When O8 P2 Pb3 (C2/c, no. 15) is calculated with r²SCAN, the volume per atom is 15.2 A^3/atom. In the lab, it shows a volume of 13.94 Å³/atom (298 K, diffraction).